DFT results

r²SCAN+rVV10 gives Cs2RbSb2Br9 [P-3m1] an E_form of -1.32 eV/atom.
r2SCAN predicts that ScCo4Cu [F-43m] has an interband ε2 at 0.5 eV of 61, an interband ε2 at 0.75 eV of 57, an interband ε2 at 1 eV of 58, an interband ε2 at 1.25 eV of 44, an interband ε2 at 1.5 eV of 41 and an interband ε2 at 2 eV of 19.
r2SCAN predicts that tetragonal Li2ZnSn2 [I41/amd] has an E_form of -0.32 eV/atom.
r²SCAN+rVV10 predicts that orthorhombic EuAtCl [Pnma] has an E_form of -2.23 eV/atom.
r2SCAN gives monoclinic ordered ZnSiAs0.5P1.5 [C2] a single-crystal elastic constant C46 of 0.5 GPa.
r2SCAN gives monoclinic MnZrS3 [P21/m] a conduction-band effective mass along b of 0.59 mₑ, an electron mass 19° off the [101] direction of 0.77 mₑ and an electron mass 18° off the [10−1] direction of 2.1 mₑ.
HSE06 gives Tl2PbCl8 [C2/m] a calculated minimum direct band gap of 3.21 eV, a calculated energy gap including spin-orbit interaction of 2.87 eV and a calculated spin-orbit-corrected direct band-gap energy of 3.18 eV.
r2SCAN gives orthorhombic La2NiSn4 [Amm2] a shear modulus μ of 37.5 GPa, a Young's modulus E of 94.5 GPa, a transverse contraction ratio of 0.26, a density of 7.30 g/cm3, a bulk modulus −V(∂P/∂V) of 64.6 GPa and a universal anisotropy index A^U of 0.47.
r²SCAN+rVV10 shifted to the HSE06 gap predicts that MgZnSe2 [Pna21] has a threshold energy for direct absorption of 1 per micrometer of 3.16 eV, a calculated absorption threshold measured from the band-gap energy of 0.03 eV, a threshold energy for direct absorption of 10 per micrometer of 4.34 eV, a 589 nm absorption coefficient due to k-conserving transitions of 0.00 per μm and an ideal PCE at 0.5 μm absorber thickness (direct transitions only) of 3.0 %.
r2SCAN predicts that Tm4(Te4O10)(SO4)4 [P-1] has an average volume per atom of 14.6 Å³ per atom. In experiments on it, the volume is 14.35 Å³/atom (100 K, diffraction).
r²SCAN+rVV10 gives full-Heusler Sr2AuBi an E_form of -0.97 eV/atom.
r2SCAN gives trigonal CePdF6 [P-31c] a distance between the nearest palladium and fluorine atoms of 2.15 angstrom and a distance between the nearest cerium and fluorine atoms of 2.18 angstrom.